Relaxed structures from a DFT study of interstitial F in Sb2S3 (Pnma)

They can include metastable forms and reference structures, such as a clean host or a free molecule. Learned potentials proposed many of the starting structures, and made any amorphous part.

A periodic cell (FS36Sb24, charge -1), relaxed in r2SCAN+rVV10:
61
Lattice="0 0 -11.2231 0 -11.4668 0 -11.522 0 0" pbc="T T T"
Sb -3.842 -10.232 -11.204
Sb -0.015 -10.231 -11.199
Sb -9.591 -6.934 -10.461
Sb -5.762 -6.934 -10.466
Sb -1.912 -6.645 -10.2
S -9.604 -1.436 -10.22
S -5.787 -1.446 -10.211
S -1.953 -1.385 -10.186
S -9.595 -9.196 -9.46
S -5.772 -9.191 -9.462
F -1.908 -4.297 -9.488
S -1.919 -9.073 -9.43
Sb -3.776 -2.723 -9.089
Sb -0.111 -2.727 -9.103
Sb -7.698 -2.543 -9.017
S -7.676 -6.262 -8.691
S -11.438 -6.281 -8.595
S -3.917 -6.273 -8.602
S -3.846 -0.602 -7.451
S -11.517 -0.594 -7.45
S -7.688 -0.555 -7.421
Sb -11.501 -8.361 -7.127
Sb -3.822 -8.35 -7.13
Sb -7.66 -8.268 -7.148
S -9.6 -3.483 -6.598
S -5.742 -3.482 -6.606
S -1.906 -3.436 -6.615
S -9.581 -7.199 -5.892
S -5.736 -7.196 -5.887
S -1.895 -7.219 -5.916
Sb -1.92 -1.134 -5.757
Sb -9.636 -1.179 -5.703
Sb -5.747 -1.183 -5.702
Sb -7.666 -4.561 -4.891
Sb -11.49 -4.542 -4.861
Sb -3.839 -4.542 -4.861
S -7.705 -10.041 -4.527
S -3.864 -10.018 -4.527
S -0.022 -10.016 -4.524
S -11.52 -2.288 -3.86
S -7.68 -2.297 -3.916
S -3.834 -2.287 -3.861
Sb -9.619 -8.924 -3.261
Sb -5.78 -8.932 -3.251
Sb -1.943 -8.921 -3.246
S -9.585 -5.19 -3.103
S -5.746 -5.194 -3.11
S -1.906 -5.208 -3.083
S -5.755 -10.956 -1.738
S -9.625 -10.944 -1.742
S -1.927 -10.931 -1.741
Sb -1.909 -3.164 -1.661
Sb -9.544 -3.139 -1.627
Sb -5.784 -3.145 -1.632
S -11.511 -7.996 -0.991
S -7.681 -8.05 -0.968
S -3.856 -7.998 -1.001
S -3.882 -4.215 -0.351
S -7.658 -4.297 -0.335
S -11.444 -4.209 -0.344
Sb -7.696 -10.351 0

A periodic cell (FS36Sb24, charge +1), relaxed in r2SCAN+rVV10 with forces of up to 0.16 eV/Å left:
61
Lattice="0 0 -11.2231 0 -11.4668 0 -11.522 0 0" pbc="T T T"
S -2.799 -3.358 -10.88
Sb -9.675 -6.976 -10.494
Sb -2.022 -6.901 -10.455
Sb -5.868 -7.034 -10.446
S -1.85 -1.655 -10.176
S -9.54 -1.471 -10.207
S -5.765 -1.601 -10.104
S -9.703 -9.233 -9.494
S -2.019 -9.156 -9.471
S -5.86 -9.291 -9.434
Sb -11.375 -2.675 -8.915
Sb -7.688 -2.593 -8.907
S -7.794 -6.302 -8.716
S -3.942 -6.253 -8.735
S -0.092 -6.265 -8.748
Sb -4.035 -2.628 -8.505
S -11.464 -0.592 -7.483
S -7.625 -0.568 -7.39
S -3.779 -0.463 -7.325
Sb -7.753 -8.304 -7.188
Sb -3.901 -8.269 -7.183
Sb -0.081 -8.272 -7.185
S -9.537 -3.494 -6.59
S -1.84 -3.46 -6.638
S -5.702 -3.394 -6.628
S -9.673 -7.187 -5.916
S -5.84 -7.206 -5.936
S -1.98 -7.161 -5.917
Sb -9.455 -1.168 -5.694
Sb -1.793 -1.168 -5.669
Sb -5.653 -1.151 -5.497
Sb -11.357 -4.58 -4.918
Sb -7.606 -4.639 -4.832
Sb -3.706 -4.567 -4.841
S -7.799 -10.083 -4.558
S -0.11 -10.057 -4.588
S -3.947 -10.042 -4.578
S -11.369 -2.31 -3.941
S -7.532 -2.333 -3.892
S -3.764 -2.277 -3.895
Sb -9.705 -8.975 -3.295
Sb -5.865 -8.994 -3.258
Sb -2.015 -8.975 -3.287
S -5.703 -5.325 -3.164
S -9.478 -5.185 -3.137
S -1.909 -5.161 -3.03
S -9.727 -11 -1.768
S -5.853 -11.041 -1.763
S -2.016 -11.002 -1.789
Sb -1.514 -3.013 -1.849
Sb -9.394 -3.114 -1.586
Sb -5.675 -3.49 -1.469
S -7.789 -8.109 -1.03
S -3.965 -8.118 -1.017
S -0.103 -8.071 -1.032
S -11.296 -4.218 -0.463
F -4.664 -4.891 -0.443
S -7.676 -4.396 -0.313
Sb -7.806 -10.353 0.001
Sb -3.96 -10.369 -0.029
Sb -0.104 -10.312 -0.029

A periodic cell (FS36Sb24, atomic moments summing to 0.5 μB), relaxed in r2SCAN+rVV10 with forces of up to 0.19 eV/Å left:
61
Lattice="0 0 -11.2231 0 -11.4668 0 -11.522 0 0" pbc="T T T"
Sb -3.878 -10.264 -11.214
Sb -0.009 -10.244 -11.166
Sb -9.52 -6.861 -10.351
Sb -1.877 -6.784 -10.318
S -9.524 -1.438 -10.338
S -5.81 -1.44 -10.267
S -1.997 -1.395 -10.257
Sb -5.708 -6.853 -10.199
S -5.741 -9.223 -9.516
S -9.542 -9.168 -9.437
S -1.915 -9.106 -9.431
Sb -0.383 -3.164 -9.404
Sb -7.757 -2.57 -9.114
Sb -3.864 -2.581 -9.116
S -11.464 -6.057 -8.741
S -7.615 -6.298 -8.561
S -3.832 -6.273 -8.55
S -3.88 -0.579 -7.456
S -7.693 -0.571 -7.444
S -0.011 -0.434 -7.292
Sb -11.481 -8.336 -7.229
Sb -3.768 -8.404 -6.969
Sb -7.654 -8.402 -6.944
S -9.62 -3.58 -6.63
S -1.941 -3.58 -6.627
S -5.743 -3.501 -6.604
S -9.59 -7.251 -5.872
S -1.835 -7.259 -5.873
S -0.022 -10.492 -5.765
S -5.701 -7.206 -5.831
Sb -5.803 -1.177 -5.782
Sb -9.56 -1.298 -5.672
Sb -1.997 -1.29 -5.698
Sb -11.514 -4.602 -4.913
Sb -7.715 -4.614 -4.897
Sb -3.89 -4.612 -4.914
S -7.716 -9.955 -4.473
S -3.802 -9.958 -4.476
S -3.849 -2.359 -3.861
S -7.685 -2.33 -3.926
S -0.023 -2.339 -3.899
F -0.01 -9.057 -3.733
Sb -5.757 -8.914 -3.27
S -9.595 -5.173 -3.095
S -5.775 -5.225 -3.114
S -1.927 -5.219 -3.104
Sb -2.04 -8.681 -2.974
Sb -9.468 -8.646 -2.948
S -5.742 -10.959 -1.758
S -9.655 -10.849 -1.793
S -1.836 -10.85 -1.789
Sb -2.004 -3.115 -1.815
Sb -5.772 -3.214 -1.625
Sb -9.502 -3.076 -1.608
S -7.674 -8.048 -1.032
S -3.819 -8.016 -1.02
S -11.492 -7.937 -0.883
S -11.518 -4.246 -0.428
S -3.833 -4.238 -0.357
S -7.674 -4.322 -0.343
Sb -7.704 -10.354 -0.019

A periodic cell (FS36Sb24, charge +3), relaxed in r2SCAN+rVV10 with forces of up to 0.13 eV/Å left:
61
Lattice="0 0 -11.2231 0 -11.4668 0 -11.522 0 0" pbc="T T T"
Sb -11.412 -10.307 -11.172
Sb -3.807 -10.332 -11.037
Sb -9.512 -6.787 -10.321
Sb -5.741 -6.819 -10.311
Sb -1.875 -6.832 -10.335
S -1.95 -1.496 -10.236
S -9.652 -1.395 -10.176
S -5.738 -1.417 -10.184
S -9.531 -9.134 -9.591
S -5.749 -9.131 -9.465
S -1.802 -9.121 -9.405
Sb -3.859 -2.657 -9.011
Sb -0.012 -2.589 -8.994
Sb -7.703 -2.488 -8.891
S -3.805 -6.18 -8.679
S -11.407 -6.239 -8.634
S -7.671 -6.221 -8.636
S -3.801 -0.643 -7.421
S -0.101 -0.569 -7.374
S -7.702 -0.474 -7.411
Sb -11.492 -8.296 -7.16
Sb -3.781 -8.299 -7.173
Sb -7.613 -8.32 -7.002
S -1.923 -3.637 -6.785
S -5.793 -3.484 -6.656
S -9.583 -3.415 -6.641
S -9.552 -7.189 -5.854
S -1.844 -7.206 -5.92
S -5.692 -7.126 -5.947
Sb -1.948 -1.414 -5.817
Sb -5.795 -1.202 -5.683
Sb -9.618 -1.158 -5.631
S -2.042 -10.456 -4.992
S -4.013 -10.058 -4.952
Sb -3.874 -4.585 -4.911
Sb -0.008 -4.593 -4.872
Sb -7.707 -4.523 -4.907
F -10.756 -9.984 -4.528
S -7.514 -9.937 -4.489
S -3.726 -2.221 -4.048
S -0.141 -2.213 -4.036
S -7.708 -2.266 -3.887
Sb -9.513 -8.949 -3.344
S -9.651 -5.155 -3.125
S -1.916 -5.221 -3.131
S -5.737 -5.138 -3.142
Sb -5.76 -8.821 -3.018
Sb -1.909 -8.69 -2.626
S -9.571 -10.962 -1.783
S -5.605 -10.937 -1.721
S -1.931 -10.929 -1.649
Sb -9.599 -3.152 -1.607
Sb -5.741 -3.15 -1.59
Sb -1.904 -3.217 -1.557
S -7.564 -8.055 -1.153
S -0.021 -8.041 -1.08
S -3.73 -8.03 -0.903
S -7.664 -4.232 -0.377
S -11.492 -4.296 -0.299
S -3.832 -4.321 -0.344
Sb -7.64 -10.301 -0.065

A periodic cell (FS36Sb24, charge +5), relaxed in r2SCAN+rVV10 with forces of up to 0.15 eV/Å left:
61
Lattice="0 0 -11.2231 0 -11.4668 0 -11.522 0 0" pbc="T T T"
Sb -11.386 -10.293 -11.052
Sb -3.745 -10.287 -11.043
Sb -1.812 -6.821 -10.308
Sb -9.466 -6.767 -10.208
Sb -5.702 -6.705 -10.209
S -9.68 -1.464 -10.182
S -1.947 -1.453 -10.173
S -5.84 -1.342 -10.068
S -5.748 -9.071 -9.573
S -9.442 -9.126 -9.54
S -1.761 -9.098 -9.36
Sb -0.052 -2.69 -9.052
Sb -7.76 -2.552 -8.909
Sb -3.893 -2.595 -8.915
S -3.802 -6.113 -8.672
S -11.356 -6.21 -8.583
S -7.605 -6.168 -8.541
S -3.822 -0.545 -7.419
S -0.031 -0.61 -7.346
S -7.941 -0.498 -7.306
Sb -11.456 -8.281 -7.137
Sb -3.764 -8.259 -7.096
Sb -7.577 -8.305 -6.934
S -9.663 -3.656 -6.78
S -1.973 -3.619 -6.782
S -5.818 -3.421 -6.637
S -5.651 -7.083 -5.862
S -1.831 -7.15 -5.924
S -9.516 -7.24 -5.78
Sb -9.723 -1.425 -5.806
Sb -2.003 -1.384 -5.841
Sb -5.826 -1.139 -5.664
S -1.92 -10.479 -5
F -9.988 -11.126 -4.913
S -3.886 -10.035 -4.923
Sb -7.794 -4.526 -4.906
Sb -3.941 -4.499 -4.917
Sb -0.064 -4.653 -4.825
S -7.344 -9.953 -4.473
S -0.054 -2.146 -4.151
S -7.965 -2.103 -4.072
S -3.734 -2.121 -4.045
Sb -9.362 -9.233 -3.185
Sb -5.669 -8.777 -3.052
S -9.676 -5.137 -3.096
S -1.948 -5.08 -3.087
S -5.843 -4.922 -3.142
Sb -1.784 -8.608 -2.545
S -9.544 -11.161 -1.67
S -5.514 -10.887 -1.705
S -1.841 -10.869 -1.621
Sb -9.644 -3.134 -1.513
Sb -1.928 -3.093 -1.488
Sb -5.8 -3.007 -1.488
S -7.762 -8.147 -1.417
S -11.417 -8.027 -0.996
S -3.628 -7.974 -0.885
S -3.884 -4.186 -0.352
S -0.024 -4.29 -0.264
S -7.679 -4.196 -0.31
Sb -7.548 -10.322 -0.07

A periodic cell (FS36Sb24, charge +4, atomic moments summing to 0.7 μB), relaxed in r2SCAN+rVV10 with forces of up to 0.12 eV/Å left:
61
Lattice="0 0 -11.2231 0 -11.4668 0 -11.522 0 0" pbc="T T T"
Sb -11.39 -10.329 -11.159
Sb -3.79 -10.327 -11.062
Sb -5.752 -6.786 -10.283
Sb -1.858 -6.813 -10.309
Sb -9.507 -6.744 -10.264
S -1.952 -1.493 -10.252
S -9.647 -1.378 -10.179
S -5.748 -1.409 -10.194
S -9.472 -9.124 -9.622
S -5.717 -9.125 -9.492
S -1.842 -9.104 -9.372
Sb -3.865 -2.649 -9.03
Sb -0.011 -2.577 -9.007
Sb -7.704 -2.473 -8.894
S -3.816 -6.15 -8.661
S -11.387 -6.221 -8.608
S -7.648 -6.212 -8.596
S -3.81 -0.639 -7.439
S -0.127 -0.567 -7.363
S -7.7 -0.463 -7.409
Sb -11.468 -8.323 -7.182
Sb -3.783 -8.249 -7.214
Sb -7.604 -8.345 -6.982
S -1.915 -3.702 -6.839
S -5.795 -3.501 -6.663
S -9.595 -3.409 -6.639
S -1.829 -7.257 -5.946
S -9.551 -7.216 -5.853
S -5.683 -7.159 -5.914
Sb -1.979 -1.493 -5.878
Sb -5.808 -1.228 -5.687
Sb -9.618 -1.146 -5.641
S -3.961 -10.11 -5.043
S -2.068 -10.586 -4.88
Sb -3.875 -4.617 -4.909
Sb -0.002 -4.603 -4.888
Sb -7.713 -4.524 -4.923
F -10.814 -9.99 -4.483
S -7.564 -9.945 -4.469
S -3.724 -2.255 -4.066
S -0.173 -2.21 -4.074
S -7.703 -2.266 -3.889
Sb -9.56 -8.938 -3.356
S -1.915 -5.217 -3.127
S -9.66 -5.14 -3.132
S -5.736 -5.131 -3.147
Sb -5.837 -8.804 -2.991
Sb -1.874 -8.574 -2.56
S -9.591 -10.948 -1.767
S -5.581 -10.941 -1.753
S -1.882 -10.874 -1.666
Sb -9.601 -3.152 -1.6
Sb -5.743 -3.147 -1.586
Sb -1.906 -3.213 -1.541
S -7.538 -8.056 -1.2
S -0.005 -8.007 -1.001
S -3.713 -7.998 -0.914
S -7.665 -4.22 -0.374
S -11.493 -4.292 -0.29
S -3.835 -4.32 -0.336
Sb -7.63 -10.32 -0.088

A periodic cell (FS36Sb24, charge +5), relaxed in r2SCAN+rVV10:
61
Lattice="0 0 -11.2231 0 -11.4668 0 -11.522 0 0" pbc="T T T"
Sb -1.867 -6.978 -10.587
Sb -9.463 -6.974 -10.537
Sb -5.674 -6.953 -10.358
S -1.91 -1.563 -10.21
S -9.596 -1.482 -10.213
S -5.809 -1.648 -10.123
S -5.728 -9.327 -9.596
Sb -11.5 -2.899 -9.446
S -9.645 -9.173 -9.314
S -1.687 -9.128 -9.322
Sb -7.75 -2.709 -8.961
S -11.399 -6.07 -8.883
Sb -3.79 -2.717 -8.863
S -7.559 -6.393 -8.692
S -3.808 -6.37 -8.723
Sb -11.386 -8.098 -7.597
S -3.808 -0.691 -7.386
S -7.686 -0.719 -7.316
S -11.339 -0.537 -7.299
Sb -7.611 -8.48 -7.217
Sb -3.7 -8.438 -7.214
S -1.902 -3.675 -6.625
S -5.701 -3.62 -6.594
S -0.598 -10.353 -6.428
F -9.61 -3.004 -6.275
S -9.602 -7.474 -5.995
S -1.727 -7.364 -6.039
S -5.666 -7.344 -5.902
Sb -5.734 -1.273 -5.756
Sb -2.029 -1.522 -5.478
Sb -9.436 -1.232 -5.38
Sb -3.844 -4.746 -5.035
Sb -11.471 -4.737 -4.77
Sb -7.624 -4.743 -4.762
S -3.77 -10.124 -4.557
S -11.502 -10.308 -4.486
S -7.581 -10.107 -4.512
S -3.784 -2.528 -3.856
S -7.675 -2.431 -3.851
S -11.45 -2.442 -3.848
Sb -5.658 -8.902 -3.495
Sb -1.974 -8.984 -3.172
S -5.803 -5.304 -3.151
Sb -9.347 -8.947 -3.093
S -1.761 -5.377 -3.14
S -9.558 -5.367 -3.013
S -9.599 -11.09 -1.854
S -5.64 -11.059 -1.775
S -1.829 -11.096 -1.811
Sb -9.481 -3.254 -1.66
Sb -1.958 -3.281 -1.728
Sb -5.733 -3.298 -1.478
S -7.687 -8.206 -1.112
S -3.666 -8.184 -1.032
S -11.439 -8.118 -1.016
S -3.791 -4.464 -0.424
S -7.648 -4.392 -0.266
S -11.462 -4.349 -0.324
Sb -7.484 -10.478 -0.099
Sb -3.805 -10.47 -0.101
Sb -11.446 -10.424 -0.087

A periodic cell (FS36Sb24, charge +5), relaxed in r2SCAN+rVV10 with forces of up to 0.13 eV/Å left:
61
Lattice="0 0 -11.2231 0 -11.4668 0 -11.522 0 0" pbc="T T T"
Sb -11.519 -10.281 -11.087
Sb -3.838 -10.277 -11.119
Sb -1.837 -6.864 -10.425
Sb -9.546 -6.812 -10.287
Sb -5.749 -6.71 -10.199
S -9.647 -1.491 -10.183
S -1.927 -1.437 -10.162
S -5.829 -1.328 -10.068
S -5.809 -9.096 -9.626
S -9.468 -9.14 -9.534
S -1.858 -9.115 -9.415
Sb -0.04 -2.709 -9.058
Sb -7.734 -2.576 -8.911
Sb -3.875 -2.563 -8.911
S -11.402 -6.208 -8.67
S -3.841 -6.169 -8.677
S -7.652 -6.166 -8.564
S -11.515 -0.631 -7.376
S -3.783 -0.504 -7.389
S -7.913 -0.507 -7.306
Sb -11.495 -8.258 -7.192
Sb -7.608 -8.262 -6.978
Sb -3.807 -8.237 -7.037
S -9.638 -3.68 -6.789
S -1.949 -3.616 -6.8
S -5.789 -3.373 -6.607
S -1.838 -7.082 -5.977
S -9.579 -7.248 -5.809
S -5.688 -7.059 -5.831
Sb -9.701 -1.453 -5.823
Sb -1.96 -1.384 -5.849
Sb -5.807 -1.094 -5.642
S -1.696 -10.453 -5.145
F -10.045 -11.124 -4.934
Sb -7.745 -4.517 -4.893
Sb -3.894 -4.467 -4.921
Sb -0.029 -4.666 -4.815
S -3.585 -9.903 -4.648
S -7.455 -9.951 -4.496
S -0.025 -2.158 -4.16
S -7.949 -2.087 -4.074
S -3.676 -2.076 -4.043
Sb -9.537 -9.363 -3.286
S -9.647 -5.131 -3.1
S -1.933 -5.073 -3.088
S -5.802 -4.888 -3.137
Sb -5.921 -8.726 -2.965
Sb -1.918 -8.685 -2.729
S -9.627 -11.212 -1.683
S -5.631 -10.884 -1.742
S -1.877 -10.895 -1.677
S -7.914 -8.186 -1.467
Sb -9.627 -3.123 -1.5
Sb -1.913 -3.088 -1.491
Sb -5.782 -2.985 -1.46
S -11.48 -8.023 -0.963
S -3.693 -7.991 -0.99
S -0.01 -4.291 -0.273
S -7.659 -4.199 -0.315
S -3.865 -4.173 -0.333
Sb -7.675 -10.362 -0.052

A periodic cell (FS36Sb24, charge +4, atomic moments summing to 0.7 μB), relaxed in r2SCAN+rVV10 with forces of up to 0.13 eV/Å left:
61
Lattice="0 0 -11.2231 0 -11.4668 0 -11.522 0 0" pbc="T T T"
Sb -0.059 -10.303 -11.206
Sb -9.678 -6.97 -10.677
Sb -5.568 -6.93 -10.542
Sb -1.919 -6.8 -10.426
S -9.636 -1.337 -10.193
S -1.907 -1.471 -10.126
S -5.824 -1.443 -10.133
S -9.63 -9.167 -9.523
S -1.907 -9.108 -9.443
S -5.882 -9.076 -9.338
Sb -7.75 -2.469 -8.95
S -0.054 -6.22 -8.771
Sb -3.849 -2.522 -8.774
Sb -11.505 -2.444 -8.847
S -3.819 -6.21 -8.722
S -7.801 -6.193 -8.508
Sb -0.153 -8.344 -7.452
S -3.891 -0.47 -7.367
S -7.725 -0.495 -7.335
S -0.026 -0.432 -7.342
Sb -7.504 -8.548 -7.22
Sb -3.838 -8.298 -7.213
S -9.129 -5.538 -7.125
S -5.773 -3.394 -6.568
S -1.948 -3.348 -6.612
F -9.707 -2.766 -6.368
S -9.611 -7.157 -6.003
S -5.767 -7.224 -5.964
S -1.921 -7.185 -5.98
Sb -5.795 -1.105 -5.584
Sb -1.974 -1.074 -5.594
Sb -9.647 -0.943 -5.548
Sb -3.822 -4.419 -4.978
Sb -11.51 -4.423 -4.69
S -3.879 -9.976 -4.632
S -7.754 -9.894 -4.593
S -0.008 -9.876 -4.555
Sb -7.609 -4.462 -4.62
S -3.853 -2.232 -3.861
S -11.501 -2.13 -3.853
S -7.771 -2.148 -3.869
Sb -1.968 -8.744 -3.55
Sb -5.794 -8.829 -3.408
Sb -9.635 -8.851 -3.117
S -5.801 -5.125 -3.07
S -1.808 -5.134 -3.142
S -9.588 -5.16 -3.01
S -5.779 -10.906 -1.854
S -9.636 -10.934 -1.771
S -1.99 -10.798 -1.809
Sb -9.598 -3.113 -1.456
Sb -1.895 -3.123 -1.528
Sb -5.768 -3.094 -1.446
S -11.519 -7.99 -1.006
S -7.708 -8.023 -1.04
S -3.923 -7.961 -0.917
S -3.835 -4.292 -0.359
Sb -3.882 -10.379 -0.213
S -11.51 -4.238 -0.245
S -7.682 -4.236 -0.215
Sb -7.739 -10.306 -0.04

A periodic cell (FS36Sb24, charge +3), relaxed in r2SCAN+rVV10 with forces of up to 0.18 eV/Å left:
61
Lattice="0 0 -11.2231 0 -11.4668 0 -11.522 0 0" pbc="T T T"
Sb -3.815 -10.314 -11.191
Sb -9.42 -7.036 -10.713
Sb -2.013 -6.93 -10.489
Sb -5.725 -6.885 -10.449
S -9.729 -1.637 -10.166
S -5.823 -1.514 -10.246
S -1.867 -1.616 -10.147
S -5.764 -9.202 -9.531
S -1.921 -9.186 -9.491
S -9.658 -9.117 -9.479
S -10.946 -4.795 -9.524
Sb -3.878 -2.705 -9.058
Sb -7.756 -2.678 -8.979
S -7.666 -6.28 -8.811
S -3.894 -6.301 -8.745
Sb -0.045 -2.472 -8.667
S -0.53 -6.026 -8.361
S -7.685 -0.587 -7.467
S -3.903 -0.599 -7.491
S -11.498 -0.411 -7.349
Sb -3.827 -8.352 -7.191
Sb -7.675 -8.291 -7.247
Sb -11.458 -8.363 -6.887
S -1.815 -3.387 -6.816
S -5.812 -3.524 -6.556
S -9.636 -3.377 -6.643
S -5.748 -7.218 -5.958
S -1.95 -7.205 -5.895
S -9.529 -7.119 -5.918
Sb -5.748 -1.163 -5.813
Sb -1.994 -1.165 -5.688
Sb -9.541 -1.126 -5.626
Sb -11.519 -4.584 -4.867
Sb -7.647 -4.582 -4.862
Sb -3.906 -4.647 -4.814
S -7.691 -10.065 -4.62
S -3.868 -10.09 -4.578
S -0.01 -9.971 -4.639
S -3.775 -2.33 -3.949
S -0.039 -2.284 -3.916
S -7.764 -2.331 -3.795
Sb -5.777 -8.965 -3.412
Sb -9.574 -8.977 -3.26
Sb -1.979 -8.959 -3.227
S -9.683 -5.22 -3.087
S -5.735 -5.224 -3.128
S -1.904 -5.218 -3.088
Sb -9.519 -3.068 -1.87
S -9.607 -11.015 -1.791
S -1.898 -10.996 -1.775
S -5.787 -10.93 -1.754
Sb -1.927 -3.073 -1.838
Sb -5.718 -3.147 -1.506
S -11.492 -8.08 -1.082
S -7.693 -8.051 -1.048
S -3.792 -8.054 -1.004
F -0.108 -3.736 -1.032
S -7.682 -4.263 -0.428
S -3.801 -4.271 -0.341
Sb -7.627 -10.36 -0.027
Sb -11.505 -10.308 -0.01

A periodic cell (FS36Sb24, charge +2, atomic moments summing to 0.7 μB), relaxed in r2SCAN+rVV10 with forces of up to 0.14 eV/Å left:
61
Lattice="0 0 -11.2231 0 -11.4668 0 -11.522 0 0" pbc="T T T"
Sb -11.438 -10.305 -11.192
Sb -3.815 -10.321 -11.036
Sb -9.522 -6.801 -10.362
Sb -1.897 -6.818 -10.356
Sb -5.755 -6.82 -10.34
S -1.939 -1.468 -10.223
S -9.633 -1.396 -10.197
S -5.757 -1.424 -10.209
S -9.557 -9.147 -9.598
S -5.77 -9.128 -9.454
S -1.81 -9.11 -9.414
Sb -3.853 -2.606 -8.979
Sb -0.006 -2.546 -8.957
Sb -7.699 -2.492 -8.931
S -11.406 -6.234 -8.659
S -3.826 -6.165 -8.7
S -7.704 -6.235 -8.65
S -3.822 -0.602 -7.422
S -7.682 -0.502 -7.394
S -0.037 -0.54 -7.378
Sb -11.511 -8.271 -7.173
Sb -3.799 -8.266 -7.171
Sb -7.639 -8.319 -7.041
S -1.914 -3.644 -6.759
S -5.765 -3.488 -6.66
S -9.587 -3.432 -6.639
S -5.732 -7.11 -5.976
S -1.86 -7.133 -5.961
S -9.567 -7.202 -5.854
Sb -1.927 -1.384 -5.764
Sb -5.765 -1.22 -5.673
Sb -9.61 -1.18 -5.628
S -2.013 -10.272 -4.945
S -4.012 -9.973 -4.938
Sb -11.508 -4.597 -4.884
Sb -7.693 -4.559 -4.889
Sb -3.862 -4.595 -4.916
F -10.738 -10.008 -4.511
S -7.5 -9.937 -4.482
S -3.796 -2.307 -3.951
S -7.684 -2.304 -3.878
S -0.039 -2.294 -3.942
Sb -9.5 -8.959 -3.329
S -9.603 -5.219 -3.123
S -5.756 -5.215 -3.139
S -1.904 -5.242 -3.138
Sb -5.759 -8.805 -3.023
Sb -1.936 -8.66 -2.675
S -9.572 -10.971 -1.778
S -5.606 -10.924 -1.722
S -1.962 -10.898 -1.671
Sb -9.586 -3.201 -1.628
Sb -5.733 -3.206 -1.625
Sb -1.894 -3.236 -1.595
S -7.589 -8.055 -1.13
S -0.025 -8.041 -1.099
S -3.775 -8.012 -0.857
S -7.657 -4.267 -0.35
S -3.815 -4.331 -0.353
S -11.488 -4.308 -0.316
Sb -7.648 -10.305 -0.048

A periodic cell (FS36Sb24, charge +1), relaxed in r2SCAN+rVV10 with forces of up to 0.19 eV/Å left:
61
Lattice="0 0 -11.2231 0 -11.4668 0 -11.522 0 0" pbc="T T T"
Sb -7.711 -10.26 -11.214
Sb -0.024 -10.281 -11.191
Sb -3.891 -10.246 -11.214
F -10.28 -4.214 -10.845
Sb -9.616 -6.902 -10.411
Sb -5.783 -6.888 -10.448
Sb -1.952 -6.934 -10.406
S -1.923 -1.531 -10.187
S -5.724 -1.363 -10.223
S -9.533 -1.374 -10.088
S -5.769 -9.137 -9.453
S -9.611 -9.174 -9.449
S -1.936 -9.185 -9.406
Sb -7.621 -2.482 -8.966
Sb -3.886 -2.541 -8.879
S -11.516 -6.207 -8.695
S -7.704 -6.205 -8.703
S -3.86 -6.197 -8.678
Sb -11.297 -2.632 -8.66
S -7.566 -0.509 -7.374
S -3.811 -0.515 -7.418
S -0.001 -0.499 -7.435
Sb -11.511 -8.224 -7.143
Sb -7.674 -8.212 -7.145
Sb -3.829 -8.209 -7.14
S -9.558 -3.333 -6.757
S -1.882 -3.408 -6.659
S -5.7 -3.435 -6.543
S -9.586 -7.136 -5.885
S -5.754 -7.102 -5.887
S -1.897 -7.126 -5.878
Sb -1.827 -1.152 -5.611
Sb -9.546 -1.107 -5.617
Sb -5.685 -1.062 -5.635
Sb -3.946 -4.423 -4.99
Sb -11.449 -4.534 -4.844
Sb -7.682 -4.563 -4.703
S -3.882 -9.998 -4.571
S -0.025 -10.01 -4.559
S -7.707 -9.986 -4.544
S -11.48 -2.245 -3.941
S -7.76 -2.231 -3.885
S -3.785 -2.223 -3.934
Sb -9.636 -8.933 -3.253
Sb -5.782 -8.898 -3.275
Sb -1.944 -8.923 -3.283
S -5.759 -5.091 -3.135
S -1.615 -5.341 -3.009
S -9.542 -5.228 -3.03
S -5.766 -10.908 -1.759
S -9.62 -10.952 -1.73
S -1.943 -10.923 -1.746
Sb -5.783 -3.008 -1.606
S -0.72 -4.694 -1.268
Sb -9.633 -3.305 -1.33
Sb -2.192 -2.663 -1.229
S -7.679 -8.009 -1.003
S -3.85 -7.99 -0.995
S -0.046 -8.048 -0.983
S -3.942 -4.203 -0.4
S -7.524 -4.21 -0.336

A periodic cell (FS36Sb24, charge +1), relaxed in r2SCAN+rVV10 with forces of up to 0.15 eV/Å left:
61
Lattice="0 0 -11.2231 0 -11.4668 0 -11.522 0 0" pbc="T T T"
Sb -5.72 -6.964 -10.49
Sb -9.555 -6.929 -10.502
Sb -1.859 -6.948 -10.482
S -5.737 -1.503 -10.23
S -1.913 -1.517 -10.155
S -9.542 -1.422 -10.191
S -9.552 -9.19 -9.517
S -5.756 -9.226 -9.495
S -1.889 -9.199 -9.49
Sb -7.655 -2.602 -9.045
Sb -11.487 -2.57 -8.889
S -11.473 -6.258 -8.753
S -3.824 -6.256 -8.759
Sb -3.754 -2.572 -8.772
S -7.656 -6.239 -8.745
S -11.493 -0.503 -7.463
S -7.57 -0.57 -7.414
S -3.817 -0.503 -7.4
Sb -11.481 -8.287 -7.22
Sb -3.802 -8.263 -7.221
Sb -7.617 -8.234 -7.213
S -9.582 -3.389 -6.678
S -1.906 -3.403 -6.724
S -5.587 -3.474 -6.515
S -1.875 -7.19 -5.977
S -9.558 -7.18 -5.938
S -5.694 -7.137 -5.933
Sb -9.45 -1.106 -5.763
Sb -1.849 -1.161 -5.709
Sb -5.69 -1.133 -5.566
Sb -7.711 -4.548 -4.957
Sb -11.389 -4.722 -4.927
Sb -3.978 -4.468 -4.733
S -7.668 -10.033 -4.597
S -3.829 -10.024 -4.618
S -0.011 -10.034 -4.608
S -7.69 -2.237 -4.013
S -0.107 -2.475 -3.817
S -3.817 -2.195 -3.806
F -1.097 -5.52 -3.546
Sb -1.902 -8.9 -3.379
Sb -9.593 -8.958 -3.307
Sb -5.747 -8.941 -3.317
S -9.5 -5.177 -3.175
S -5.899 -5.094 -3.151
S -2.867 -5.02 -1.91
S -9.598 -10.981 -1.807
S -5.726 -10.969 -1.812
S -1.894 -10.922 -1.814
Sb -1.628 -2.865 -1.68
Sb -9.51 -3.118 -1.623
Sb -5.884 -3.025 -1.601
S -7.666 -8.06 -1.077
S -3.818 -8.064 -1.017
S -11.496 -8.033 -1.036
S -4.06 -4.282 -0.39
S -11.398 -4.198 -0.45
S -7.686 -4.28 -0.332
Sb -11.502 -10.294 -0.049
Sb -7.667 -10.306 -0.044
Sb -3.824 -10.329 -0.049
